First-principles data

Ag2InGaS4 in I-4, ε_[001] = -0.8%, uniaxial by PET-OMat-S (machine-learned potential) => volume 23.6 Å^3/atom
Mg2ScGa3O8 in Cm, +0.75% biaxial strain in the (001) plane by LDA => calculated lowest direct bandgap 2.349 eV
LaScO3 in P3m1 by LDA => calculated lowest direct bandgap 3.825 eV; vs lab value: LaScO3 (Pnma): band gap 6.0 eV (onset of optical conductivity)
Ge3TiO8 in P2/m by PBEsol => volume 9.7 Å^3/atom
AuCu9Ga2 in P3m1, +0.8% (0001) biaxial strain by PBE => lattice strain Δd/d0 of the (0001) planes -0.711 %
TiGe in P63/mmc by PBE => incompressibility 81 GPa
Ta3Al3C5 in P63/mmc by SevenNet-l3i5 (machine-learned potential) => C44 88.07 GPa, Voigt-Reuss-Hill Poisson ratio ν_VRH 0.325, polycrystalline longitudinal sound velocity 5.900 km s⁻¹, aggregate shear-wave velocity VS 3.002 km s⁻¹, elastic Debye temperature θD 446.4 K
Cs2RbNi2Au5 in Amm2 by PBE => maximum atom-resolved spin moment 0.320 μ_B
Rb2PdTe2 in Immm, -1.5% (001) biaxial strain by LDA => E_strained − E_unstrained 3.393 meV/atom, mean in-plane stress σ∥ (positive = tensile) -1.051 GPa
B4AlNAs4 in R3m by GFN1-xTB (tight binding) => C13 50.65 GPa, C33 329.2 GPa, C44 77.49 GPa, Voigt-Reuss-Hill Poisson ratio ν_VRH 0.212, polycrystalline longitudinal sound velocity 7.516 km s⁻¹, aggregate shear-wave velocity VS 4.543 km s⁻¹
SnGeSe2, sheet by PBEsol (remark: doubtful: the k-points may have missed a band edge, or a crossing of bands) => E_vac − E_VBM 4.21 eV
AlB2-type chromium diboride in P6/mmm by PBE => Drude ħω_p (c-axis component) 6.320 eV, orientation-averaged ρλ product 6.160 10⁻¹⁶ Ω m², product of resistivity and electron mean free path in the ab plane 6.778 10⁻¹⁶ Ω m², ρ0 × λ (∥ c) 5.210 10⁻¹⁶ Ω m²
InGaSe2 in R3m, +3% (0001) biaxial strain by PBE+D3(BJ) => E_strained − E_unstrained 11.76 meV/atom, mean in-plane stress σ∥ (positive = tensile) 2.279 GPa
Ti2NbCo2Al3 in Pmm2, ε_[100] = -2.4%, uniaxial by PET-OMat-S (machine-learned potential) => volume 14.6 Å^3/atom
2H-tungsten(IV) selenide, -1% (0001) biaxial strain by PET-OMat-S+D3(BJ) (machine-learned potential) (remark: without LO-TO splitting) => highest phonon wavenumber at q = 0 (without LO–TO splitting) 307 cm⁻¹; vs lab value: unstrained WSe2 (P63/mmc): highest zone-centre phonon 310 cm⁻¹ (resonant Raman scattering)
HfZr3O8 in P-42m, -3% biaxial strain parallel to (110), zero out-of-plane strain by PBEsol (remark: doubtful) => frequency of the lowest Γ-point optical mode (negative values denote imaginary frequencies) 58.58 cm⁻¹